DFT results

crystal, space group, case, theory, remark, result, observed
tetragonal AgInS2, -, +1% equibiaxial strain in (110), PET-OMat-S (machine-learned potential), -, mean atomic volume 25.5 Å³/atom, unstrained AgInS2 (I-42d): volume = 24.16 Å³/atom (diffraction)
orthorhombic PdS2, "Pbca, no. 61", -1.6% equibiaxial strain in (001), PBE+D3(BJ), -, maximum distance from Pd to its first-shell neighbors 2.328 angstrom; out-of-plane strain normal to (001) 3.374 %, -
GeSe, -, freestanding sheet, WC, -, calculated minimum direct band gap 1.045 eV, -
TaNbN2, P-6, -, PET-MAD-S 1.6 (machine-learned potential), without LO-TO splitting, highest-frequency Γ mode without LO–TO splitting 682 1/cm, -